Calculated properties

[DFT (PBEsol)] CaCu2SiSe2Te2 (C2) (remark: doubtful: it relaxed to a cell whose proportions differ from the given one's by over 8%): transverse speed of sound in a polycrystal = 1.745 km/s, elastic Debye temperature = 201.8 K
[DFT (PBEsol)] Fr2Li3Cl5 (C2/m): transverse speed of sound in a polycrystal = 1.548 km/s, elastic Debye temperature = 172.0 K
[DFT (PBEsol)] RuAl2 (Pnma): transverse speed of sound in a polycrystal = 3.766 km/s, elastic Debye temperature = 520.9 K [experimental value: RuAl2 (orthorhombic TiSi2 type, Fddd): Debye temperature 520 K (ceramic, from elastic constants, ultrasonic pulse echo)]
[DFT (PBEsol)] Cd3Zn2STe4 (Imm2): transverse speed of sound in a polycrystal = 1.774 km/s, elastic Debye temperature = 191.6 K
[PET-OMAD-S (machine-learned potential)] Zn7SeS5Te (Cm): transverse speed of sound in a polycrystal = 2.582 km/s, elastic Debye temperature = 312.5 K
[DFT (PBEsol)] Ir4Bi3SbP4 (P1): transverse speed of sound in a polycrystal = 2.735 km/s, elastic Debye temperature = 337.4 K
[MACE-MPA-0 (machine-learned potential)] Cd2ZnSeSTe (C2): transverse speed of sound in a polycrystal = 1.779 km/s, elastic Debye temperature = 194.4 K
[SevenNet-0 (machine-learned potential)] FeAlGa (Fdd2): transverse speed of sound in a polycrystal = 2.285 km/s, elastic Debye temperature = 326.4 K
[DFT (PBEsol)] Ni6CoSb (P-6m2): transverse speed of sound in a polycrystal = 2.845 km/s, elastic Debye temperature = 421.7 K
[SevenNet-l3i5+D3(BJ) (machine-learned potential)] RbScZnBr4Cl2 (C2): transverse speed of sound in a polycrystal = 1.365 km/s, elastic Debye temperature = 144.4 K
[PET-OMat-S (machine-learned potential)] ordered Ta5Mo0.5W0.5 (P-1): transverse speed of sound in a polycrystal = 1.603 km/s, elastic Debye temperature = 206.7 K
[PET-OMAD-S (machine-learned potential)] Ag2Zn2In2TeSe5 (P1): transverse speed of sound in a polycrystal = 1.735 km/s, elastic Debye temperature = 194.8 K
[PET-MAD-S 1.6 (machine-learned potential)] AgHg2InTeSe3 (Cm): transverse speed of sound in a polycrystal = 1.341 km/s, elastic Debye temperature = 144.5 K
[PET-OMat-S (machine-learned potential)] La2Co4B2SiGe (Amm2): transverse speed of sound in a polycrystal = 3.086 km/s, elastic Debye temperature = 412.2 K
[PET-OMAD-S (machine-learned potential)] Ca4Au4As3P (Fmm2): transverse speed of sound in a polycrystal = 1.979 km/s, elastic Debye temperature = 236.1 K
[MACE-MPA-0+D3(BJ) (machine-learned potential)] Ag2InGaGeO6 (C2): transverse speed of sound in a polycrystal = 2.316 km/s, elastic Debye temperature = 321.6 K
[DFT (PBEsol)] YCo2P2 (I4/mmm): transverse speed of sound in a polycrystal = 4.106 km/s, elastic Debye temperature = 570.2 K
[DFT (LDA)] Y2Se2Te (Immm): transverse speed of sound in a polycrystal = 2.248 km/s, elastic Debye temperature = 240.4 K
[PET-MAD-S 1.6 (machine-learned potential)] K3Lu3Se2S4 (C2/m): transverse speed of sound in a polycrystal = 2.376 km/s, elastic Debye temperature = 264.9 K
[DFT (PBEsol)] SrCa3N2Br2 (Pm): transverse speed of sound in a polycrystal = 3.005 km/s, elastic Debye temperature = 360.3 K
[PET-OMAD-S (machine-learned potential)] Ti3GaN4 (Pm-3m): transverse speed of sound in a polycrystal = 5.521 km/s, elastic Debye temperature = 866.3 K
[hybrid DFT (HSE06)] ScHf2N (Cmmm): transverse speed of sound in a polycrystal = 2.400 km/s, elastic Debye temperature = 305.5 K
[PET-MAD-S 1.6 (machine-learned potential)] FrCsAgInCl6 (F-43m): transverse speed of sound in a polycrystal = 1.825 km/s, elastic Debye temperature = 197.0 K
[DFT (PBEsol)] Mg2Cd3ZnSe6 (C222): transverse speed of sound in a polycrystal = 1.857 km/s, elastic Debye temperature = 208.9 K